Computed values

We ran GGA-PBEsol on Fe2Ni4SeS3 (Cm, No. 8) and found that its computed energy gap is 0.00 eV.
When InNbBr5 (Imma) is calculated with vdW-DF-cx, the computed energy gap is 0.00 eV.
When Ge7C (Pmm2, No. 25) (+3% isotropic strain within the (010) plane) is calculated with HSE, the computed energy gap is 0.00 eV.
We ran BLYP on Rh2Cu7 (P-31m) and found that its computed energy gap is 0.00 eV.
When ZrTiTa2V4Ge4 (Pmm2, No. 25) is calculated with GGA-PBEsol, the computed energy gap is 0.00 eV.
When C2HCl5 (Pnma) is calculated with HSE06+D3, the computed energy gap is 6.37 eV.
We ran r²SCAN on Pd2Pt6Si (Immm) (-0.5% uniaxial strain along [010]) and found that its computed energy gap is 0.00 eV.
We ran HSE on KFeO6I (P312) (at 5 GPa) and found that its computed energy gap is 3.09 eV.
When magnesium acetylide (P42/mnm, No. 136) (-0.75% isotropic strain within the (110) plane) is calculated with evGW@r2SCAN, the computed energy gap is 5.16 eV.
When SnSi4O9 (C2, No. 5) is calculated with SCAN+rVV10, the computed energy gap is 3.66 eV.
When CaGe2P2 (R-3m, No. 166) (+0.8% isotropic strain within the (0001) plane) is calculated with HSE, the computed energy gap is 0.00 eV.
We ran HSE on Hf7W6O30 (P3, No. 143) and found that its computed energy gap is 0.00 eV.
When In4AlP4Sb (Imm2) (+3% biaxial strain in the (001) plane, other dimensions held) is calculated with LAK, the computed energy gap is 0.56 eV.
When silver arsenate (R3c, No. 161) is calculated with GW (G₀W₀@HSE06), the computed energy gap is 1.80 eV. In experiments on Ag3AsO4 (P-43n), the band gap is 1.6 eV (powder).
When gray arsenic (R-3m, No. 166) (+1% [1-100] uniaxial strain) is calculated with HSE06+D3(BJ), the computed energy gap is 0.00 eV. Experiment gives unstrained As (grey amorphous) a band gap of 1.2 eV (300 K).
We ran rev-vdW-DF2 on Sb4GaN4As (I-4m2) and found that its computed energy gap is 0.00 eV.
We ran GGA-PBEsol on KHTeO3 (P-1, No. 2) and found that its computed energy gap is 3.06 eV.
When HfZrV2C2N2 (C2/m) is calculated with GGA-PBEsol (remark: doubtful), the computed energy gap is 0.00 eV.
When Ag2TlFeS4 (I-4) is calculated with r²SCAN, the computed energy gap is 0.00 eV.
When RbCuCaS2 (Cmme, No. 67) is calculated with TM, the computed energy gap is 2.30 eV.
We ran CAM-B3LYP on zinc-blende ZnS (F-43m) and found that its computed energy gap is 6.12 eV. When it is measured, the band gap is 3.6 eV (β, 0 K).
When Ba2La2Cu2Se3S3 (Pm, No. 6) is calculated with HSE, the computed energy gap is 1.74 eV.
We ran r²SCAN on cubic titanium trialuminide (-1% [110] uniaxial strain) and found that its computed energy gap is 0.00 eV. As measured, unstrained TiAl3 (phase not stated) has a band gap of 0 eV (metallic, no gap).
We ran HSE on CsHg2P (I41/amd, No. 141) and found that its computed energy gap is 0.00 eV.
When AuPO2 (Pm, No. 6) is calculated with B3PW91, the computed energy gap is 1.33 eV.
We ran HSE on LaAuO3 (Ama2, No. 40) and found that its computed energy gap is 3.48 eV.
When C19Cr2Fe3O19Sb2 (P-1, No. 2) (under uniaxial strain of -3% in the [010] direction, other dimensions fixed) is calculated with rVV10 (remark: doubtful: the cell isn't fully relaxed), the computed energy gap is 1.50 eV.
When C10Br8N2 (P21/c, No. 14) is calculated with GW (G₀W₀@r2SCAN), the computed energy gap is 4.51 eV.
When ordered BiSe1.75S0.25 (Cm, No. 8) is calculated with r2SCAN+rVV10, the computed energy gap is 0.96 eV.
When KHSeO3 (P-1) is calculated with HSEsol, the computed energy gap is 5.67 eV.
When Al7Sb5As2 (R3m) (-1% biaxial strain in the (0001) plane) is calculated with WC, the computed energy gap is 0.58 eV.
We ran HISS on Sr2VO3 (C2/m) and found that its computed energy gap is 3.59 eV.